DFT results

- monoclinic LaSr2NaSe4 (space group P2/m), biaxial ε_∥ = -1%, (001) plane: PET-OMAD-S (machine-learned potential) average volume per atom 28.6 A^3/atom
- cubic Fe3Mn (space group Pm-3m): hybrid DFT (HSE06) average volume per atom 13.6 A^3/atom
- BaAgAuF6 (space group C2): DFT-PBEsol average volume per atom 17.1 A^3/atom
- rhombohedral ordered GeSe0.5Te0.5 (space group R3m), biaxial ε_∥ = +2%, (0001) plane: r2SCAN+rVV10 average volume per atom 27.2 A^3/atom
- 1T-PtSe2 (space group P-3m1), +1.5% uniaxial strain along [11-20]: rVV10 average volume per atom 21.8 A^3/atom [measured: unstrained PtSe2 (P-3m1): volume = 20.18 Å³/atom (diffraction)]
- trigonal FeInCaF6 (space group P3m1): r2SCAN+rVV10 average volume per atom 13.2 A^3/atom
- monoclinic ordered ZrSi0.75Ge1.25 (space group Cm): BEEF-vdW average volume per atom 17.9 A^3/atom
- PtCoSi (space group P4/nmm): r2SCAN+rVV10 average volume per atom 12.5 A^3/atom
- Na4Mg2Zn2Sb3As (space group Fmm2): hybrid DFT (HSE06) average volume per atom 26.6 A^3/atom
- Ra4AsP3H4 (space group R3m): DFT-PBEsol average volume per atom 26.2 A^3/atom
- Si3C (space group R3m), at 7.5 GPa: GFN1-xTB (tight binding) average volume per atom 15.3 A^3/atom
- La3EuPo4 (space group Pm-3m): DFT (r2SCAN) average volume per atom 36.9 A^3/atom
- hexagonal IrC (space group P6_3/mmc): MACE-MPA-0 (machine-learned potential) average volume per atom 10.0 A^3/atom
- orthorhombic GaInS2Se (space group Cmc2_1), -1.5% [010] uniaxial strain: HSE06+D3(BJ) average volume per atom 22.2 A^3/atom
- trigonal GeSi5C5Sn (space group P3m1): GFN1-xTB (tight binding) average volume per atom 13.0 A^3/atom
- hexagonal CuSr2LiSb2 (space group P-6m2): DFT-PBEsol average volume per atom 26.1 A^3/atom
- tetragonal CoIrGe4 (space group P4/mmm): HSE12s average volume per atom 15.6 A^3/atom
- Na2PtI6 (space group R-3), -1.5% uniaxial strain along [11-20]: HSE06+D3(BJ) average volume per atom 32.4 A^3/atom
- tetragonal Pd8B3C (space group P422): HISS average volume per atom 11.6 A^3/atom
- triclinic Ti2Hg3Cs2S8 (space group P-1): hybrid DFT (HSE06) average volume per atom 29.9 A^3/atom
- rhombohedral Ti2Ge5C7 (space group R3m): GFN1-xTB (tight binding) average volume per atom 12.2 A^3/atom
- SnSi5 (space group I-4m2), +3.6% uniaxial strain along [110]: DFT-PBEsol average volume per atom 22.5 A^3/atom
- hexagonal ZnSe: DFT-PBEsol average volume per atom 22.4 A^3/atom [measured: volume = 22.39 Å³/atom (diffraction)]
- Sc2InAl3N6 (space group P-3m1), -0.8% biaxial strain in the (0001) plane: DFT-PBEsol average volume per atom 9.8 A^3/atom
- tetragonal CdAgCaSi2 (space group I-4m2): DFT (r2SCAN) average volume per atom 20.1 A^3/atom
- rhombohedral ordered Ga2P0.5Sb0.5Bi (space group R3m): DFT (LDA) average volume per atom 27.0 A^3/atom
- Mg3HgS4 (space group P-43m), +2% biaxial strain in the (110) plane: vdW-DF-cx average volume per atom 24.4 A^3/atom
- rhombohedral AlCdSbSe (space group R3m), biaxial ε_∥ = -3%, (0001) plane: DFT-PBEsol average volume per atom 27.4 A^3/atom
- tetragonal AgSbF4 (space group P4/mmm): PBEsol+D4 average volume per atom 14.3 A^3/atom
- monoclinic VTaC (space group Cm): hybrid DFT (HSE06) average volume per atom 12.2 A^3/atom
- trigonal Ga6P2AsSb3 (space group P3m1), +2.4% [0001] uniaxial strain: PET-MAD-S 1.6 (machine-learned potential) average volume per atom 25.2 A^3/atom
- hexagonal KBC (space group P6_3/mmc): DFT (r2SCAN) average volume per atom 11.6 A^3/atom